Crystal	Space group	Case	Method	Result	expt.
K2MnGeF6	R-3	(10-10) face, 5.2 Å thin film	PBEsol	magnetic moment 0.5 Bohr magnetons per atom	-
Na2CrF4	P21/c	-	r2SCAN+rVV10	average volume per atom 12 Å³ per atom	volume = 12.92 Å³/atom (diffraction)